Simulation summary

rhombohedral AlGaN2 [R-3m], at 3 GPa | CAM-B3LYP | computed Eg: 6.9 eV
rhombohedral Mo2Ru2Nb3 [R-3m] | HSE06 | formation energy: 0.0 eV atom⁻¹
hexagonal Cu5Ta [P-62m] | PET-MAD-S 1.6 (machine-learned potential) | elastic stiffness coefficient c44: 46.55 GPa | polycrystalline Poisson's ratio ν (Hill average): 0.318 | isotropic aggregate VP: 4.721 km/s | transverse wave speed cT in a polycrystalline solid: 2.440 km/s | θD from elastic constants: 348.9 K
orthorhombic TeO2 (tellurium dioxide) [Fdd2], +3% shear strain between [100] and [010] | revTPSS | computed smallest valence-to-conduction band gap at the same k-point: 4.011 eV; vs experiment: unstrained TeO2 (alpha-TeO2 (paratellurite), P41212): smallest direct gap 3.79 eV (powder, diffuse reflectance spectroscopy)
ZnCd4SSe4 [Imm2] | r2SCAN+D4 (remark: doubtful: it includes the strain energy of another functional's geometry) | formation energy: -0.8 eV atom⁻¹
PN2F5 [P1] | OFR2 (remark: doubtful: it includes the strain energy of another functional's geometry) | formation energy: -1.9 eV atom⁻¹
tetragonal LuPO4 (lutetium orthophosphate) [P4/nbm] | PBEsol (remark: without LO-TO splitting) | highest optical phonon frequency at Γ: 980 cm-1; vs experiment: LuPO4 (I41/amd): highest zone-centre phonon 1067 cm⁻¹ (295 K, micro-Raman)
monoclinic Al5Sb3As2 [Cm] | PBEsol (remark: without LO-TO splitting) | highest optical phonon frequency at Γ: 342 cm-1
LuCuSi [P63/mmc] | PBEsol | formation energy: -0.7 eV atom⁻¹
monoclinic Ag2GeS3 [Cc], +1% biaxial strain in the (010) plane | PBEsol (remark: without LO-TO splitting) | highest optical phonon frequency at Γ: 396 cm-1
rhombohedral BiAlMg2O6 [R3] | MS-PBEl | conduction-band effective mass: 0.42 m₀
orthorhombic ScNi [Cmcm] | r2SCAN | softest optical mode frequency at q = 0 (negative if unstable): 145.8 cm-1
double perovskite La2MgGeO6, +3% uniaxial strain along [11-20], other dimensions held | PBEsol+D3(BJ) | elastic strain energy: 8.770 meV per atom | tension-positive uniaxial stress: 8.463 GPa
tetragonal AgRbH3 [I4/mmm] | PBEsol | θD from elastic constants: 206.8 K
orthorhombic Sc5SbP4 [Immm], on the lattice of Y5SbP4 | OFR2 | electronic DOS in a window of about ±0.2 eV centered on the Fermi energy: 0.134 states/eV per atom
tetragonal potassium hydrogen difluoride | PBEsol (remark: without LO-TO splitting) | highest optical phonon frequency at Γ: 1575 cm-1; vs experiment: highest zone-centre phonon 1450 cm⁻¹ (infrared absorption between 90 and 293 K)